{"compound": "YCr₂Si₂C", "space_group": "#123", "method": "r2SCAN meta-GGA", "max. atomic moment [μ_B]": 1.35, "magnetic polarization J [T]": 0.00, "magnitude of the spin polarization at the Fermi level [%]": 0.00, "energy of the lowest non-ferromagnetic order relative to the ferromagnetic state [meV per magnetic atom]": -18}
{"compound": "Zn₁₅OsO₁₆", "space_group": "#1", "method": "r2SCAN meta-GGA", "remark": "the magnetic order is undecided", "max. atomic moment [μ_B]": 0.76, "magnetic polarization J [T]": 0.06, "energy of the lowest non-ferromagnetic order relative to the ferromagnetic state [meV per magnetic atom]": 0.0}
{"compound": "MAB phase Mn₂AlB₂", "measured": "ordered moment 0.71 μB (for Mn, 1.6 K, neutron powder diffraction)", "method": "r2SCAN meta-GGA", "max. atomic moment [μ_B]": 2.39, "magnetic polarization J [T]": 0.00, "magnitude of the spin polarization at the Fermi level [%]": 0.00, "energy of the lowest non-ferromagnetic order relative to the ferromagnetic state [meV per magnetic atom]": -139.3}
{"compound": "GdMg₃Ni₈", "space_group": "#160", "method": "r2SCAN meta-GGA", "max. atomic moment [μ_B]": 7.09, "magnetic polarization J [T]": 0.37, "magnitude of the spin polarization at the Fermi level [%]": 47}
{"compound": "Sc6Al2O", "space_group": "P-3m1", "method": "r2SCAN meta-GGA", "remark": "the magnetic order is undecided", "max. atomic moment [μ_B]": 0.21, "magnetic polarization J [T]": 0.20, "magnitude of the spin polarization at the Fermi level [%]": 17}
{"compound": "MnGeTe3", "space_group": "R-3", "method": "r2SCAN+rVV10", "max. atomic moment [μ_B]": 4.15, "magnetic polarization J [T]": 0.33, "magnitude of the spin polarization at the Fermi level [%]": 100, "energy of the lowest non-ferromagnetic order relative to the ferromagnetic state [meV per magnetic atom]": 50}
{"compound": "CoNiB", "space_group": "#69", "method": "r2SCAN+rVV10", "max. atomic moment [μ_B]": 1.47, "magnetic polarization J [T]": 0.00, "magnitude of the spin polarization at the Fermi level [%]": 0.00, "energy of the lowest non-ferromagnetic order relative to the ferromagnetic state [meV per magnetic atom]": -44}
{"compound": "Sr16ScCr7Sb8O48", "space_group": "I4/m", "method": "r2SCAN+U", "max. atomic moment [μ_B]": 2.44, "magnetic polarization J [T]": 0.04, "energy of the lowest non-ferromagnetic order relative to the ferromagnetic state [meV per magnetic atom]": -3}
{"compound": "LiCoN", "space_group": "Pnma", "method": "r2SCAN meta-GGA", "max. atomic moment [μ_B]": 1.39, "magnetic polarization J [T]": 0.00, "energy of the lowest non-ferromagnetic order relative to the ferromagnetic state [meV per magnetic atom]": -55}
{"compound": "LaNi₄Cu", "space_group": "#187", "method": "r2SCAN meta-GGA", "max. atomic moment [μ_B]": 0.34, "magnetic polarization J [T]": 0.14, "magnitude of the spin polarization at the Fermi level [%]": 55, "energy of the lowest non-ferromagnetic order relative to the ferromagnetic state [meV per magnetic atom]": 13}
{"compound": "Gd₃Hg₅", "space_group": "#63", "method": "r2SCAN meta-GGA", "remark": "the magnetic order is undecided", "max. atomic moment [μ_B]": 7.24, "magnetic polarization J [T]": 0.00, "magnitude of the spin polarization at the Fermi level [%]": 0.00, "energy of the lowest non-ferromagnetic order relative to the ferromagnetic state [meV per magnetic atom]": -28}
{"compound": "Li3FeCr2O6", "space_group": "C2/m", "method": "r2SCAN meta-GGA", "max. atomic moment [μ_B]": 3.88, "magnetic polarization J [T]": 0.00, "energy of the lowest non-ferromagnetic order relative to the ferromagnetic state [meV per magnetic atom]": -74}
{"compound": "GdIrAl₂", "space_group": "#63", "method": "r2SCAN meta-GGA", "max. atomic moment [μ_B]": 7.12, "magnetic polarization J [T]": 1.14, "magnitude of the spin polarization at the Fermi level [%]": 16, "energy of the lowest non-ferromagnetic order relative to the ferromagnetic state [meV per magnetic atom]": 22}
{"compound": "Pb₁₆Ti₁₅RuO₄₈", "space_group": "#139", "method": "r2SCANh", "remark": "the magnetic order is undecided", "max. atomic moment [μ_B]": 1.07, "magnetic polarization J [T]": 0.02}
{"compound": "CoAl₂O₄ spinel", "measured": "ordered moment 2.4 μB (spinel, powder, for Co, 1.6 K, zero-field 59Co NMR with measured hyperfine coupling)", "method": "r2SCAN meta-GGA", "max. atomic moment [μ_B]": 2.43, "magnetic polarization J [T]": 0.00, "energy of the lowest non-ferromagnetic order relative to the ferromagnetic state [meV per magnetic atom]": -17}
{"compound": "Cu20NbO12(AsO4)7", "space_group": "P1", "method": "r2SCAN+U", "max. atomic moment [μ_B]": 0.70, "magnetic polarization J [T]": 0.00, "energy of the lowest non-ferromagnetic order relative to the ferromagnetic state [meV per magnetic atom]": -11}
{"compound": "chalcocyanite (CuSO₄)", "measured": "ordered moment 0.83 μB (for Cu, 4.2 K)", "method": "r2SCAN meta-GGA", "max. atomic moment [μ_B]": 0.71, "magnetic polarization J [T]": 0.00, "energy of the lowest non-ferromagnetic order relative to the ferromagnetic state [meV per magnetic atom]": -15}
{"compound": "SrRh₂SnSb", "space_group": "#129", "method": "r2SCAN meta-GGA", "remark": "the magnetic order is undecided", "max. atomic moment [μ_B]": 0.21, "magnetic polarization J [T]": 0.00, "magnitude of the spin polarization at the Fermi level [%]": 0.00, "energy of the lowest non-ferromagnetic order relative to the ferromagnetic state [meV per magnetic atom]": -1}
{"compound": "La₃Cu₂", "space_group": "#139", "method": "r2SCAN meta-GGA", "max. atomic moment [μ_B]": 0.15, "magnetic polarization J [T]": 0.06, "magnitude of the spin polarization at the Fermi level [%]": 4, "energy of the lowest non-ferromagnetic order relative to the ferromagnetic state [meV per magnetic atom]": 13}
{"compound": "FeNi₁₂Si₃", "space_group": "#123", "method": "r2SCAN meta-GGA", "remark": "the magnetic order is undecided", "max. atomic moment [μ_B]": 3.24, "magnetic polarization J [T]": 0.45, "magnitude of the spin polarization at the Fermi level [%]": 55, "energy of the lowest non-ferromagnetic order relative to the ferromagnetic state [meV per magnetic atom]": 2}
{"compound": "Mg2Mn2Ta2O9", "space_group": "P-3c1", "method": "r2SCAN meta-GGA", "max. atomic moment [μ_B]": 4.13, "magnetic polarization J [T]": 0.00, "energy of the lowest non-ferromagnetic order relative to the ferromagnetic state [meV per magnetic atom]": -45}
{"compound": "RbFeTi₃O₈", "space_group": "#8", "method": "r2SCAN+U", "max. atomic moment [μ_B]": 3.97, "magnetic polarization J [T]": 0.00, "energy of the lowest non-ferromagnetic order relative to the ferromagnetic state [meV per magnetic atom]": -3}
{"compound": "Ni₃Ru₂", "space_group": "#63", "method": "r2SCAN meta-GGA", "remark": "the magnetic order is undecided", "max. atomic moment [μ_B]": 0.56, "magnetic polarization J [T]": 0.51, "magnitude of the spin polarization at the Fermi level [%]": 14, "energy of the lowest non-ferromagnetic order relative to the ferromagnetic state [meV per magnetic atom]": 4}
{"compound": "Eu3Ti2O7", "space_group": "I4/mmm", "method": "r2SCAN meta-GGA", "remark": "the magnetic order is undecided", "max. atomic moment [μ_B]": 6.72, "magnetic polarization J [T]": 1.60, "magnitude of the spin polarization at the Fermi level [%]": 85, "energy of the lowest non-ferromagnetic order relative to the ferromagnetic state [meV per magnetic atom]": 1}